{"formula": "strontiofluorite (F2Sr)", "xc": "r2SCAN", "lattice constant a [Å]": 5.791, "density [g/cm³]": 4.297, "mean distance to the nearest neighbour [Å]": 2.507, "mean distance from Sr to its 8 nearest neighbours [Å]": 2.507, "experimental value": "a = 5.8 Å, density 4.24 g/cm³ (293 K)"}
{"formula": "Ti3AlB (titanium aluminum boride)", "sg": "Pm-3m, no. 221", "xc": "PET-OMat-S (machine-learned potential)", "remark": "without LO-TO splitting", "top optical phonon [cm⁻¹]": 705}
{"formula": "CdCu2O4Si", "sg": "C2/m, no. 12", "case": "on the lattice of Cu2ZnSiO4", "xc": "PBEsol", "calculated band gap [eV]": 1.1}
{"formula": "C3IN", "sg": "P21/m, no. 11", "case": "on the lattice of C3BrN", "xc": "rVV10", "remark": "without LO-TO splitting", "top optical phonon [cm⁻¹]": 2271}
{"formula": "Sr2Zn2In2GaSn3", "sg": "C2", "xc": "r2SCAN", "lowest optical phonon at the zone centre (negative if imaginary) [cm⁻¹]": 23.99}
{"formula": "Sr8RuIr3 intermetallic", "sg": "Pm-3m, no. 221", "case": "+1% uniaxial strain along [111]", "xc": "r2SCAN", "lattice constant a [Å]": 7.226, "density [g/cm³]": 6.069, "mean distance to the nearest neighbour [Å]": 3.119, "shortest distance from Ru to its first shell of neighbours [Å]": 3.126, "longest distance from Ru to its first shell of neighbours [Å]": 3.168, "mean transverse strain [%]": -0.408}
{"formula": "HfTiO4 (hafnium titanium oxide)", "sg": "C2/m, no. 12", "xc": "r2SCAN", "volume [Å³ per atom]": 13}
{"formula": "Co3Al2Ga intermetallic", "sg": "P-3m1, no. 164", "xc": "r2SCAN", "density [g/cm³]": 7.354, "mean distance to the nearest neighbour [Å]": 2.440, "lattice constant a [Å]": 3.999, "lattice constant c [Å]": 4.900, "mean distance from Al to its 8 nearest neighbours [Å]": 2.449, "mean distance from Ga to its 8 nearest neighbours [Å]": 2.449}